Formula  Space group  Case  Theory  Remark  Result  measured
MgTe  F-43m  (110) surface, 4.6 Å film  PBE  -  ionization potential (IP) 5.97 eV  -
AuCd  #166  (112̄0) slab, d_slab = 9.0 Å  optB88-vdW  -  work function Φ 4.31 eV  -
AsB₂GaN₂  #8  neutral V_N (4-fold site), simulation box of 36 atoms  revPBE+D3(BJ)  -  largest single-site spin moment (m_max) 0.068 μ_B  -
orthorhombic GaLiS₂  -  (110) slab, d_slab = 10.1 Å  PBEsol  -  mean nearest-neighbor separation 2.266 Å; film thickness measured between the outermost atomic centers 10.15 Å; shortest interatomic distance 2.169 Å  -
Al₄Mg₃  #12  Zn_Al (next to 6 Al and 6 Mg), 3.12% Zn doping  PBEsol  doubtful: the cells may differ in a second way, such as a distortion that only some of them made, so their differences needn't come from the stated change  average DOS within approximately ±0.4 eV of the Fermi level 0.403 states/eV per atom  -
ordered GaP₀.₂As₀.₈  #160  -  PET-MAD-S 1.6 (machine-learned potential)  -  stiffness matrix element C44 36.97 GPa; Hill-averaged Poisson ratio 0.236; HV (empirical estimate) 6.339 GPa; aggregate compressional wave velocity VP 4.900 km/s; vt (polycrystal) 2.880 km/s; elastic-constant Debye temperature TD 337.7 K  -
HfZrN2  P4/mmm  (110) surface, 4.6 Å film  PBE  -  mean nearest-neighbor separation 2.218 Å; film thickness measured between the outermost atomic centers 2.381 Å; shortest interatomic distance 2.177 Å  -
CaGa₂Sb₂  #166  neutral V_Ca, simulation box of 35 atoms  PBE  -  average DOS within approximately ±0.4 eV of the Fermi level 0.170 states/eV per atom  -
aragonite-type CO₃Pb  -  (001) slab, d_slab = 12.8 Å  PBE  -  theoretical min. direct gap 3.254 eV  bulk CO3Pb (Pnma): band gap 4.4 eV
ordered Sr₀.₅Ca₀.₅H₂  #26  -  PBEsol  -  volume per atom 12.8 Å³ per atom  -
2H-S₂Ta  -  -  PBE+D3(BJ)  -  a-axis length 3.300 Å; c-axis length 11.74 Å  a = 3.315, c = 12.1 Å (2s)
Rh  -  (111) slab, d_slab = 19.7 Å  PBEsol  -  work function Φ 5.30 eV  work function 5.4 eV (fcc, (111) face)
HfTiO4  P21/m  (010) surface, 5.5 Å film  MACE-MPA-0 (machine-learned potential)  -  surface energy per unit area 0.87 J/m²  -
CHfN₂Ti₂  #44  Pb_Ti (site 2 of 2), 1/10 substitution  revPBE  doubtful: it includes the strain energy of another functional's geometry  substitutional energy 7.84 eV  -
ordered Cd₀.₅Zn₀.₅Se  #156  neutral Znᵢ, relative to the pure elements, supercell of 32 atoms  PBEsol  -  formation enthalpy 1.86 eV  -
Heusler Ag₂InLi  -  Ga_Li, 1/8 substitution  MACE-MPA-0 (machine-learned potential)  -  substitutional energy 0.93 eV  -